{"formula": "cuprous bromide", "sg": "No. 70", "xc": "rev-vdW-DF2", "mean atomic volume [Å³/atom]": 22.0, "experiment": "CuBr (F-43m): volume = 23.03 Å³/atom (diffraction)"}
{"formula": "LiCo2Sb6", "sg": "No. 148", "xc": "r2SCAN meta-GGA", "mean atomic volume [Å³/atom]": 21.4}
{"formula": "KNiF4", "sg": "No. 123", "xc": "r2SCAN+U", "mean atomic volume [Å³/atom]": 14.3}
{"formula": "RbCaSb", "sg": "No. 194", "xc": "r2SCAN+rVV10", "mean atomic volume [Å³/atom]": 33.2}
{"formula": "Mn5Fe2S8", "sg": "No. 6", "xc": "r2SCAN meta-GGA", "mean atomic volume [Å³/atom]": 21.5}
{"formula": "iron trifluoride", "sg": "No. 221", "xc": "DFT (PBE)", "mean atomic volume [Å³/atom]": 14.7, "experiment": "FeF3 (R-3c): volume = 12.98 Å³/atom (diffraction)"}
{"formula": "PaO2Cl", "sg": "No. 164", "xc": "r2SCAN+rVV10", "mean atomic volume [Å³/atom]": 17.7}
{"formula": "LuCoSi", "sg": "P63/mmc", "xc": "r2SCAN meta-GGA", "mean atomic volume [Å³/atom]": 16.1}
{"formula": "CuMgI3", "sg": "No. 164", "xc": "r2SCAN+rVV10", "mean atomic volume [Å³/atom]": 31.0}
{"formula": "BaMn3O4", "sg": "No. 4", "xc": "r2SCAN+U", "mean atomic volume [Å³/atom]": 15.8}
{"formula": "Hg2GeSiO6", "sg": "No. 31", "xc": "r2SCAN meta-GGA", "mean atomic volume [Å³/atom]": 14.5}
{"formula": "RbFe(CO3)2", "sg": "No. 166", "xc": "HSE06 hybrid DFT", "mean atomic volume [Å³/atom]": 13.0}
{"formula": "MgHg2Se3", "sg": "Imm2", "xc": "r2SCAN+rVV10", "mean atomic volume [Å³/atom]": 27.9}
{"formula": "Ac2NiAlO6", "sg": "No. 139", "xc": "r2SCAN+U", "mean atomic volume [Å³/atom]": 11.8}
{"formula": "Tb2Au3Tl11", "sg": "No. 123", "xc": "r2SCAN meta-GGA", "mean atomic volume [Å³/atom]": 27.3}
{"formula": "Cs4SnF6", "sg": "No. 44", "xc": "rVV10", "mean atomic volume [Å³/atom]": 25.8}
{"formula": "double perovskite Ca2FeReO6", "xc": "r2SCAN meta-GGA", "mean atomic volume [Å³/atom]": 11.4}
{"formula": "KMgInSb2", "sg": "No. 62", "xc": "r2SCAN+rVV10", "mean atomic volume [Å³/atom]": 32.4}
{"formula": "Ta4SiC3", "sg": "P63/mmc", "xc": "DFT (PBE)", "mean atomic volume [Å³/atom]": 12.5}
{"formula": "Fr2GeH6", "sg": "No. 225", "xc": "r2SCAN meta-GGA", "mean atomic volume [Å³/atom]": 18.9}
{"formula": "BaSr2Ag3P3", "sg": "P6322", "xc": "r2SCAN meta-GGA", "mean atomic volume [Å³/atom]": 24.4}
{"formula": "BaHfTe2Se", "sg": "No. 62", "xc": "r2SCAN+rVV10", "mean atomic volume [Å³/atom]": 31.7}
{"formula": "Cs2Au4Be", "sg": "F-43m", "xc": "r2SCAN meta-GGA", "mean atomic volume [Å³/atom]": 28.1}
{"formula": "cesium tetrafluoroaluminate", "sg": "No. 88", "xc": "r2SCAN+rVV10", "mean atomic volume [Å³/atom]": 19.1, "experiment": "CsAlF4 (P-62m): volume = 16.12 Å³/atom (diffraction)"}
{"formula": "HfW2O8", "sg": "C2/c", "xc": "r2SCANh", "mean atomic volume [Å³/atom]": 12.7}
{"formula": "FeRuIrGa", "sg": "No. 216", "xc": "r2SCAN meta-GGA", "mean atomic volume [Å³/atom]": 13.4}
{"formula": "SrAlSi", "sg": "No. 194", "xc": "r2SCAN meta-GGA", "mean atomic volume [Å³/atom]": 25.0}
{"formula": "Yb2CdPb", "sg": "No. 225", "xc": "r2SCAN meta-GGA", "mean atomic volume [Å³/atom]": 27.3}
{"formula": "Y3CHSe2", "sg": "No. 194", "xc": "r2SCAN meta-GGA", "mean atomic volume [Å³/atom]": 18.8}
{"formula": "KYPb", "sg": "No. 62", "xc": "r2SCAN meta-GGA", "mean atomic volume [Å³/atom]": 36.1}
{"formula": "Zr3Ru4Si4", "sg": "No. 71", "xc": "DFT (PBE)", "mean atomic volume [Å³/atom]": 15.8}
{"formula": "Li7BaCa", "sg": "R-3m", "xc": "r2SCAN meta-GGA", "mean atomic volume [Å³/atom]": 29.2}